{"compound": "Bi2MnTe4", "space_group": "R-3m", "method": "r2SCAN+rVV10", "heat of formation [eV atom⁻¹]": -0.34}
{"compound": "CdSc2S4", "space_group": "Fd-3m", "method": "HSE06", "heat of formation [eV atom⁻¹]": -1.77}
{"compound": "scheelite-type BaMoO4", "space_group": "I41/a", "observed": "formation enthalpy -373.8 kcal/mol (298 K)", "method": "PBEsol", "heat of formation [eV atom⁻¹]": -2.60}
{"compound": "MgCu2-type YFe2", "method": "revPBE", "heat of formation [eV atom⁻¹]": -0.06}
{"compound": "pyrite-type RuS2", "observed": "formation enthalpy -205.9 kJ/mol (cubic, 298 K)", "method": "revPBE", "heat of formation [eV atom⁻¹]": -0.45}
{"compound": "Cs2ZnGe3Te8", "space_group": "P2_12_12_1", "method": "vdW-DF2", "heat of formation [eV atom⁻¹]": -0.44}
{"compound": "gamma'-MoC", "space_group": "P6_3/mmc", "observed": "MoC (phase not stated): formation enthalpy -28.5 kJ/mol (298.15 K)", "method": "revPBE", "heat of formation [eV atom⁻¹]": 0.11}
{"compound": "sylvanite (AgAuTe4)", "method": "MS2", "heat of formation [eV atom⁻¹]": -0.07}
{"compound": "K6Yb3P5S20", "space_group": "C2/c", "method": "LDA", "heat of formation [eV atom⁻¹]": -1.00}
{"compound": "CrP4", "space_group": "C2/c", "method": "optB88-vdW", "heat of formation [eV atom⁻¹]": -0.29}
{"compound": "Ta4AlC3 MAX phase", "method": "r2SCAN+D4", "heat of formation [eV atom⁻¹]": -0.67}
{"compound": "PtAs2", "space_group": "Pa-3", "observed": "formation enthalpy -175.7 kJ/mol (powder, 298 K, torsion effusion decomposition pressures)", "method": "BEEF-vdW", "heat of formation [eV atom⁻¹]": -0.42}
{"compound": "Ta5Ge3", "space_group": "I4/mcm", "method": "BEEF-vdW, with its ensemble's spread", "heat of formation [eV atom⁻¹]": -0.33}
{"compound": "monoclinic As2Te3", "observed": "formation enthalpy -37.7 kJ/mol, or -0.0781 eV/atom (monoclinic, 298.15 K)", "method": "r2SCAN+D4", "heat of formation [eV atom⁻¹]": 0.00}
{"compound": "cubic perovskite RbCaF3", "method": "r2SCAN+D3", "heat of formation [eV atom⁻¹]": -3.76}
{"compound": "CaI2", "space_group": "P-3m1", "observed": "formation enthalpy -533 kJ/mol, or -1.84 eV/atom (298 K)", "method": "r2SCAN+D4", "heat of formation [eV atom⁻¹]": -1.87}
{"compound": "Ba3InS4Cl", "space_group": "I4/mcm", "method": "MS2", "heat of formation [eV atom⁻¹]": -1.96}
{"compound": "LaB6", "space_group": "Pm-3m", "observed": "formation enthalpy -400.4 kJ/mol (298 K, solution calorimetry in Pt)", "method": "revPBE+D3", "heat of formation [eV atom⁻¹]": -0.59}
{"compound": "BN", "space_group": "F-43m", "observed": "formation enthalpy -266.9 kJ/mol (powder, 298.15 K, fluorine bomb calorimetry)", "method": "LAK", "heat of formation [eV atom⁻¹]": -1.22}
{"compound": "LiNO3", "space_group": "R-3c", "observed": "formation enthalpy -1.001 eV/atom (298 K)", "method": "MACE-MPA-0 (a learned potential that was trained on PBE), at its own relaxed structure and not DFT's", "heat of formation [eV atom⁻¹]": -0.91}
{"compound": "CaMgSi", "space_group": "Pnma", "method": "r2SCANh", "heat of formation [eV atom⁻¹]": -0.51}
{"compound": "α-GeTe", "observed": "formation enthalpy -33.4 kJ/mol (298 K)", "method": "OFR2", "heat of formation [eV atom⁻¹]": -0.05}
{"compound": "Ru2MnGe", "space_group": "Fm-3m", "method": "r2SCANh", "heat of formation [eV atom⁻¹]": -0.40}
{"compound": "Ga2SnGeS6", "space_group": "Fdd2", "method": "r²SCAN", "heat of formation [eV atom⁻¹]": -0.59}
{"compound": "U3Si", "space_group": "I4/mcm", "observed": "formation enthalpy -22 kcal/mol, or -0.239 eV/atom (298 K)", "method": "vdW-DF3-opt2", "heat of formation [eV atom⁻¹]": -0.24}
{"compound": "Rb2CO3", "space_group": "P21/c", "observed": "formation enthalpy -269.6 kcal/mol (298 K)", "method": "r²SCAN", "heat of formation [eV atom⁻¹]": -1.88}
{"compound": "1T-CrTe2", "method": "LDA", "heat of formation [eV atom⁻¹]": -0.08}
{"compound": "Li(H2SeO3)(HSeO3)", "space_group": "Pc", "observed": "formation enthalpy -1371.7 kJ/mol (single crystal, 298.15 K, solution calorimetry)", "method": "HSE06", "heat of formation [eV atom⁻¹]": -1.05}
{"compound": "CoB", "space_group": "Pnma", "method": "revPBE", "heat of formation [eV atom⁻¹]": -0.37}
{"compound": "half-Heusler HoNiSb", "method": "revPBE", "heat of formation [eV atom⁻¹]": -0.88}
{"compound": "C15 LuIr2", "method": "AM05", "heat of formation [eV atom⁻¹]": -0.74}
{"compound": "Ni2TaAl", "space_group": "Fm-3m", "method": "MS2", "heat of formation [eV atom⁻¹]": -0.43}